First-principles data

Q: What does DFT-HSE06 give for monoclinic Ca₅VO₆ (No. 12)?
A: The calculated bandgap energy is 3.13 eV.

Q: What does DD-r2SCANH with spin-orbit coupling give for tetragonal Hg₂SnSe₄ (No. 82)?
A: The calculated bandgap energy is 0.96 eV.

Task: estimate the DFT-HSE06 result for Bi2AlS4Br (C2/m).
Answer: calculated bandgap energy 2.54 eV

Task: estimate the DFT-r2SCAN result for MgCd3(CO3)4 (R-3).
Answer: calculated bandgap energy 3.75 eV

Task: estimate the DFT-HSE06 result for Hg2NpO4 (C2/c).
Answer: calculated bandgap energy 2.19 eV

Q: What does DFT-HSE06 give for pyrochlore Y₂Hf₂O₇ (No. 227)?
A: The calculated bandgap energy is 4.81 eV.

Q: What does DD-r2SCANH give for hexagonal Nd₂O₃ (remark: 4f levels left out)?
A: The calculated bandgap energy is 6.10 eV.
As measured, it has a band gap of 4.7 eV.

Task: estimate the DFT-HSE06 result for orthorhombic GaTeI (No. 62).
Answer: calculated bandgap energy 2.32 eV

Task: estimate the DFT-r2SCAN result for orthorhombic Mn₅Rh (No. 65).
Answer: calculated bandgap energy 0.00 eV

Q: What does DFT-r2SCAN give for Rb2ZnSnSe4 (I-42m)?
A: The calculated bandgap energy is 2.23 eV.

Task: estimate the DD-r2SCANH with spin-orbit coupling result for monoclinic Ag₂HgGeS₄ (No. 7).
Answer: calculated bandgap energy 1.67 eV

Task: estimate the DFT-HSE06 result for laffittite (AgHgAsS₃).
Answer: calculated bandgap energy 2.13 eV
Experiment gives AgHgAsS3 (Cc) an optical gap of 1.9 eV (at an unstated temperature).

Task: estimate the DFT-HSE06 result for Hg8Cd3FeTe12 (P1).
Answer: calculated bandgap energy 0.66 eV

Task: estimate the DFT-HSE06 result for BaB4O7 (Pnma).
Answer: calculated bandgap energy 8.39 eV

Q: What does DFT-HSE06 give for Ba2PbB6O12 (R-3c)?
A: The calculated bandgap energy is 5.43 eV.

Task: estimate the DFT-HSE06 result for hexagonal Al₅O₇(OH) (No. 186).
Answer: calculated bandgap energy 6.99 eV